Computed values

When ferberite (FeWO4) (space group P2/c) (double counting: following, bands: pbesol, kelvin: 600, wavelength: 633) is calculated with PBEsol+DMFT at 600 K with no U on the anions, the paramagnetic band gap in the DMFT optical calculation is 1.6 eV, the R(633 nm) from DMFT is 21 %, the α(633 nm) from DMFT is 2.5 per μm, the photon energy at which an insulator's DMFT absorption coefficient reaches 5 μm⁻¹ is 2.4 eV and the solar absorptance αs of a 200 nm thick film (DMFT) is 31 %. When YTiO3 (orthorhombic perovskite, Pnma) is measured, the band gap is 1.0 eV (Mott gap). When YTiO₃ (space group Pnma) (double counting: following, bands: r2scan, kelvin: 600, wavelength: 633) is calculated with r2SCAN+DMFT at 600 K with no U on the anions (remark: as a metal, which may be false), the paramagnetic band gap in the DMFT optical calculation is 0.0 eV, the R(633 nm) from DMFT is 11 %, the α(633 nm) from DMFT is 4.6 per μm, the optical spectral weight ratio SW_DMFT/SW_band (0.5 eV cutoff) is 7 %, the α_sol (flat metal surface, DMFT) is 88 % and the DMFT-calculated visible light transmission (VLT) through a 10 nm metal layer is 90 %. In the lab, FeVO4 (phase I, P-1) shows a band gap of 2.1 eV. We ran PBEsol+DMFT at 600 K with no U on the anions on FeVO₄ (space group P1̄) (double counting: following, bands: pbesol, kelvin: 600, wavelength: 633) and found that its paramagnetic band gap in the DMFT optical calculation is 1.4 eV, its R(633 nm) from DMFT is 32 %, its α(633 nm) from DMFT is 18.7 per μm, its photon energy at which an insulator's DMFT absorption coefficient reaches 5 μm⁻¹ is 1.5 eV and its solar absorptance αs of a 200 nm thick film (DMFT) is 60 %. When Ni₄V₂O₉ (space group P3̄c1) (double counting: following, bands: r2scan, kelvin: 600, wavelength: 633) is calculated with r2SCAN+DMFT at 600 K with no U on the anions, the paramagnetic band gap in the DMFT optical calculation is 2.0 eV, the R(633 nm) from DMFT is 23 %, the α(633 nm) from DMFT is 0.0 per μm, the photon energy at which an insulator's DMFT absorption coefficient reaches 5 μm⁻¹ is 2.1 eV and the solar absorptance αs of a 200 nm thick film (DMFT) is 32 %. We ran PBEsol+DMFT at 600 K with no U on the anions on MgFe2PtO6 (space group R3) (double counting: following, bands: pbesol, kelvin: 600, wavelength: 633) and found that its paramagnetic band gap in the DMFT optical calculation is 1.7 eV, its R(633 nm) from DMFT is 22 %, its α(633 nm) from DMFT is 9.4 per μm, its photon energy at which an insulator's DMFT absorption coefficient reaches 5 μm⁻¹ is 1.8 eV and its solar absorptance αs of a 200 nm thick film (DMFT) is 42 %. When Cr2O3 (eskolaite, R-3c) is measured, the band gap is 3.5 eV. When Cr2O3 (space group Pbca) (double counting: following, bands: r2scan, kelvin: 600, wavelength: 633) is calculated with r2SCAN+DMFT at 600 K with no U on the anions, the paramagnetic band gap in the DMFT optical calculation is 1.7 eV, the R(633 nm) from DMFT is 24 %, the α(633 nm) from DMFT is 2.6 per μm, the photon energy at which an insulator's DMFT absorption coefficient reaches 5 μm⁻¹ is 2.2 eV and the DMFT solar absorptance of an insulating film 200 nm thick is 35 %. We ran r2SCAN+DMFT at 600 K with no U on the anions on Bi2NiTiO6 (space group R3) (double counting: following, bands: r2scan, kelvin: 600, wavelength: 633) and found that its paramagnetic band gap in the DMFT optical calculation is 2.6 eV, its R(633 nm) from DMFT is 22 %, its α(633 nm) from DMFT is 0.0 per μm, its photon energy at which an insulator's DMFT absorption coefficient reaches 5 μm⁻¹ is 3.1 eV and its DMFT solar absorptance of an insulating film 200 nm thick is 7 %. When α-Mn₃O₄ (double counting: following, bands: pbesol, kelvin: 600, wavelength: 633) is calculated with PBEsol+DMFT at 600 K with no U on the anions, the paramagnetic band gap in the DMFT optical calculation is 1.5 eV, the R(633 nm) from DMFT is 15 %, the α(633 nm) from DMFT is 2.5 per μm, the photon energy at which an insulator's DMFT absorption coefficient reaches 5 μm⁻¹ is 2.6 eV and the solar absorptance αs of a 200 nm thick film (DMFT) is 31 %. When MnFe₂O₅ (space group C2/c) (double counting: following, bands: pbesol, kelvin: 600, wavelength: 633) is calculated with PBEsol+DMFT at 600 K with no U on the anions, the paramagnetic band gap in the DMFT optical calculation is 1.2 eV, the R(633 nm) from DMFT is 23 %, the α(633 nm) from DMFT is 12.5 per μm, the photon energy at which an insulator's DMFT absorption coefficient reaches 5 μm⁻¹ is 1.5 eV and the solar absorptance αs of a 200 nm thick film (DMFT) is 63 %. We ran PBEsol+DMFT at 600 K with no U on the anions on Pr2FeAlN4 (space group P21/m) (double counting: following, bands: pbesol, kelvin: 600, wavelength: 633) (remark: as a metal, which may be false; 4f levels left out) and found that its paramagnetic band gap in the DMFT optical calculation is 0.0 eV, its R(633 nm) from DMFT is 27 %, its α(633 nm) from DMFT is 10.0 per μm, its optical spectral weight ratio SW_DMFT/SW_band (0.5 eV cutoff) is 6 %, its α_sol (flat metal surface, DMFT) is 73 % and its DMFT-calculated visible light transmission (VLT) through a 10 nm metal layer is 61 %. When YTi₃O₆ (space group Ia3̄) (double counting: following, bands: r2scan, kelvin: 600, wavelength: 633) is calculated with r2SCAN+DMFT at 600 K with no U on the anions (remark: as a metal, which may be false), the paramagnetic band gap in the DMFT optical calculation is 0.0 eV, the R(633 nm) from DMFT is 10 %, the α(633 nm) from DMFT is 10.8 per μm, the optical spectral weight ratio SW_DMFT/SW_band (0.5 eV cutoff) is 45 %, the α_sol (flat metal surface, DMFT) is 82 % and the DMFT-calculated visible light transmission (VLT) through a 10 nm metal layer is 85 %. When LiMnCrO4 (space group P4122) (double counting: following, bands: r2scan, kelvin: 600, wavelength: 633) is calculated with r2SCAN+DMFT at 600 K with no U on the anions, the paramagnetic band gap in the DMFT optical calculation is 1.9 eV, the R(633 nm) from DMFT is 19 %, the α(633 nm) from DMFT is 0.8 per μm, the photon energy at which an insulator's DMFT absorption coefficient reaches 5 μm⁻¹ is 2.3 eV and the solar absorptance αs of a 200 nm thick film (DMFT) is 25 %. We ran r2SCAN+DMFT at 600 K with no U on the anions on Ta₂VO₆ (space group P4₂/mnm) (double counting: following, bands: r2scan, kelvin: 600, wavelength: 633) and found that its paramagnetic band gap in the DMFT optical calculation is 1.9 eV, its R(633 nm) from DMFT is 18 %, its α(633 nm) from DMFT is 0.8 per μm, its photon energy at which an insulator's DMFT absorption coefficient reaches 5 μm⁻¹ is 2.3 eV and its solar absorptance αs of a 200 nm thick film (DMFT) is 25 %. We ran r2SCAN+DMFT at 600 K with no U on the anions on CaLaTiMoO₆ (space group P2₁) (double counting: following, bands: r2scan, kelvin: 600, wavelength: 633) and found that its paramagnetic band gap in the DMFT optical calculation is 1.3 eV, its R(633 nm) from DMFT is 17 %, its α(633 nm) from DMFT is 8.3 per μm, its photon energy at which an insulator's DMFT absorption coefficient reaches 5 μm⁻¹ is 1.7 eV and its solar absorptance αs of a 200 nm thick film (DMFT) is 43 %. When Mn₂CrO₆ (space group P4₂/mnm) (double counting: following, bands: pbesol, kelvin: 600, wavelength: 633) is calculated with PBEsol+DMFT at 600 K with no U on the anions (remark: as a metal, which may be false), the paramagnetic band gap in the DMFT optical calculation is 0.0 eV, the R(633 nm) from DMFT is 33 %, the α(633 nm) from DMFT is 25.2 per μm, the optical spectral weight ratio SW_DMFT/SW_band (0.5 eV cutoff) is 9 %, the α_sol (flat metal surface, DMFT) is 68 % and the DMFT-calculated visible light transmission (VLT) through a 10 nm metal layer is 48 %. Experimentally, LaTiO3 (Pnma) has a band gap of 0.2 eV (300 K, optical conductivity). When orthorhombic LaTiO3 (space group Pnma) (double counting: following, bands: r2scan, kelvin: 600, wavelength: 633) is calculated with r2SCAN+DMFT at 600 K with no U on the anions (remark: as a metal, which may be false), the paramagnetic band gap in the DMFT optical calculation is 0.0 eV and the R(633 nm) from DMFT is 12 %. When FeO₂ (space group C2/m) (double counting: following, bands: pbesol, kelvin: 600, wavelength: 633) is calculated with PBEsol+DMFT at 600 K with no U on the anions, the paramagnetic band gap in the DMFT optical calculation is 2.2 eV, the R(633 nm) from DMFT is 11 %, the α(633 nm) from DMFT is 0.0 per μm, the photon energy at which an insulator's DMFT absorption coefficient reaches 5 μm⁻¹ is 2.8 eV and the solar absorptance αs of a 200 nm thick film (DMFT) is 14 %. We ran r2SCAN+DMFT at 600 K with no U on the anions on NiPtO3 (space group R-3) (double counting: following, bands: r2scan, kelvin: 600, wavelength: 633) and found that its paramagnetic band gap in the DMFT optical calculation is 2.0 eV, its R(633 nm) from DMFT is 27 %, its α(633 nm) from DMFT is 0.0 per μm, its photon energy at which an insulator's DMFT absorption coefficient reaches 5 μm⁻¹ is 2.2 eV and its solar absorptance αs of a 200 nm thick film (DMFT) is 29 %.